Calculated properties

Task: estimate the TASK result for Mg2SnS4 (I-42m) (+1.2% biaxial strain in the (100) plane).
Answer: computed smallest direct gap 3.937 eV
Experiment gives unstrained Mg2SnS4 (orthorhombic, Pnma) a band gap of 2.05 eV (approximate).

Task: estimate the r²SCAN result for Rb2SeI6 (Fm-3m).
Answer: computed smallest direct gap 1.261 eV

Task: estimate the r²SCAN result for Ca4H6BrCl (C2/m) (-1.5% uniaxial strain along [010]).
Answer: computed smallest direct gap 2.353 eV

Q: What does SG4 give for C$_4$H$_6$As$_{10}$ (#14)?
A: The computed smallest direct gap is 0.268 eV.

Task: estimate the GW (G0W0 from PBE) result for perovskite CdTiO$_3$ (#62) (+1.6% uniaxial strain along [001], other dimensions held).
Answer: computed smallest direct gap 3.513 eV and median energy of the optical transitions 6.627 eV
When unstrained CdTiO3 (Pnma) is measured, the band gap is 2.8 eV (powder, diffuse reflectance).

Task: estimate the GW (G0W0 from PBE) result for C8H8N2O2 (C2/c) (at 1.5 GPa).
Answer: computed smallest direct gap 4.112 eV

Task: estimate the SCAN0 result for Pb3In2O5Se (P4/mmm).
Answer: computed smallest direct gap 2.090 eV

Task: estimate the HSE result for BaPd$_2$S$_4$ (#11) (+1.6% biaxial strain in the (001) plane, other dimensions held).
Answer: computed smallest direct gap 2.064 eV

Task: estimate the GGA-PBEsol result for GaB$_4$As$_3$PSb (#1) (at 12 GPa).
Answer: computed smallest direct gap 1.561 eV

Task: estimate the HSE result for GeSb$_2$SeTe$_3$ (#6) (-1% biaxial strain in the (001) plane).
Answer: computed smallest direct gap 0.472 eV

Task: estimate the LDA result for PbZn2O3 (Immm).
Answer: computed smallest direct gap 1.858 eV

Q: What does r2SCANh give for Sr2CdSeO6 (Fm-3m) (on the lattice of Ba2CdSeO6)?
A: The computed smallest direct gap is 1.451 eV.